{"formula": "Ag1 Ba1 Se3 Y1", "sg": "Cmcm", "xc": "r2SCAN", "volume [Å³/atom]": 27.2, "measured": "volume 26.36 Å³/atom (diffraction)"}